DFT results

## mercury hydroxyfluoride (Hg(OH)F) (P212121)
r2SCAN results
volume: 12.8 Å³ per atom
expt.: volume 12.59 Å³/atom (diffraction)

## MnRuO4 (I41md)
r²SCAN+U results
volume: 10.1 Å³ per atom

## Ti6CO2 (P-31m)
r2SCAN results
volume: 12.4 Å³ per atom

## K2Ti2O5 (C2/m)
r2SCAN results
volume: 15.6 Å³ per atom

## Gd3(BO3)S3 (P-1)
r2SCAN results
volume: 16.9 Å³ per atom
expt.: volume 16.86 Å³/atom (293 K, diffraction)

## NbNiAs2 (Pnma)
r2SCAN results
volume: 15.4 Å³ per atom
expt.: volume 15.42 Å³/atom (diffraction)

## BiF4 (I4/mmm)
r²SCAN+rVV10 results
volume: 15.0 Å³ per atom

## BeAs2 (P21/c)
r2SCAN results
volume: 19.3 Å³ per atom

## CsAgF3 (I4/mcm)
r2SCAN results
volume: 17.9 Å³ per atom
expt.: volume 17.94 Å³/atom (diffraction)

## Cu2NiMn3O8 (R-3m)
r²SCAN+U results
volume: 10.2 Å³ per atom

## palladium diselenide (PdSe2) (P21/c)
r²SCAN+rVV10 results
volume: 21.9 Å³ per atom
expt.: PdSe2 (Pbca): volume 21.20 Å³/atom (diffraction)

## MoTeSe (R3m)
r²SCAN+rVV10 results
volume: 23.0 Å³ per atom

## Ba2BiScO6 (Fm-3m)
r2SCAN results
volume: 14.7 Å³ per atom

## Rb2PdSe2 (Immm)
r²SCAN+rVV10 results
volume: 28.8 Å³ per atom

## Tl3LaCl6 (P21/c)
r²SCAN+rVV10 results
volume: 32.1 Å³ per atom

## BaYAuTe3 (Cmcm)
r²SCAN+rVV10 results
volume: 31.6 Å³ per atom